DFT results

Task: estimate the optB86b-vdW result for BiSeI in #62.
Answer: energy of formation -0.43 eV per atom
When it is measured, the formation enthalpy is -103 kJ/mol, or -0.355 eV per atom (at 298 K, by electromotive force measurements).

Task: estimate the LAK result for BeAl2O4 in #62.
Answer: energy of formation -3.19 eV per atom
In the lab, it shows a formation enthalpy of -2301 kJ/mol (298 K, Kubaschewski's thermochemical tables).

Task: estimate the HSE06+D3 result for NbFeSb in F-43m.
Answer: elastic constant C33 409 GPa, elastic constant C44 83.2 GPa and elastic constant C66 83.2 GPa

Task: estimate the GGA-PBEsol result for SeO2 in #135.
Answer: energy of formation -0.75 eV per atom
When it is measured, the formation enthalpy is -225.4 kJ/mol (tetragonal, 298.15 K).

Task: estimate the SCAN result for Zr2Ga in #140.
Answer: lattice constant a 6.690 Å and lattice constant c 5.421 Å
In the lab, it shows a = 6.712, c = 5.443 Å (CuAl2 type).

Q: What does AM05 give for O'3-NaNiO2?
A: The volume is 9.9 Å³ per atom.
In the lab, it shows a volume of 9.98 Å³/atom (diffraction).

Task: estimate the vdW-DF-cx result for CsCl-type CoAl.
Answer: isotropic shear modulus 126 GPa, isotropic Young's modulus 311 GPa, isotropic Poisson's ratio 0.229, elastic constant C11 322 GPa, elastic constant C12 126 GPa and elastic constant C13 126 GPa
Experiment gives CoAl (Pm-3m) a Young's modulus of 294 GPa (B2).

Task: estimate the rVV10 result for ZnBr2 in I41/acd.
Answer: energy of formation -0.86 eV per atom
Experiment gives it a formation enthalpy of -330 kJ/mol (tetragonal).